We ran r²SCAN+D3(BJ) on CaCs<sub>2</sub>H<sub>2</sub>F<sub>2</sub> in I4/mmm (pressurized to 4 GPa) and found that its static ε<sub>r</sub> is 7. When ZnCaSrTe<sub>3</sub> in Cmcm is calculated with r²SCAN+D3(BJ), the static ε<sub>r</sub> is 13. We ran GGA-PBEsol on Sn<sub>2</sub>HfO<sub>6</sub> in P-31m and found that its static ε<sub>r</sub> is 17. We ran GGA-PBEsol on yttrium monoaluminate in Imma (uniaxial strain ∥ [100]: -2%) and found that its static ε<sub>r</sub> is 20. In experiments on unstrained YAlO3 (orthorhombic, Pnma), the static permittivity is 16 (at 1 MHz). We ran r²SCAN+D3(BJ) on strontium trisulfide in P-42<sub>1</sub>m and found that its static ε<sub>r</sub> is 13. When β-bismuth sesquioxide is calculated with GGA-PBEsol, the static ε<sub>r</sub> is 36. Experiment gives Bi2O3 (P21/c) a static permittivity of 18.2 (298 K, at 2 MHz). We ran r²SCAN on hafnium(IV) oxide in Pmn2<sub>1</sub> and found that its static ε<sub>r</sub> is 21. Experiment gives HfO2 (phase not stated) a static permittivity of 25 (298 K). When NaCs2AsBr2Cl4 in I4/mmm, #139 is calculated with r²SCAN, the static ε<sub>r</sub> is 11. We ran GGA-PBEsol on zinc monosulfide in P6<sub>3</sub>mc (+3% biaxial strain parallel to (0001)) and found that its static ε<sub>r</sub> is 10. Experimentally, unstrained ZnS (F-43m) has a static permittivity of 8.9 (300 K, oscillator fit to infrared reflectivity). We ran GGA-PBEsol on Sc2S3 in C2/m (-2.25% uniaxial strain along [010], other dimensions held) (remark: doubtful) and found that its static ε<sub>r</sub> is 20. When BNbO<sub>4</sub> in F-43m (+1% biaxial strain parallel to (001)) is calculated with r²SCAN, the static ε<sub>r</sub> is 6. When ZrTi<sub>2</sub>Sr<sub>3</sub>O<sub>9</sub> in P-3m1 (-2.4% biaxial strain parallel to (0001)) is calculated with r²SCAN, the static ε<sub>r</sub> is 162.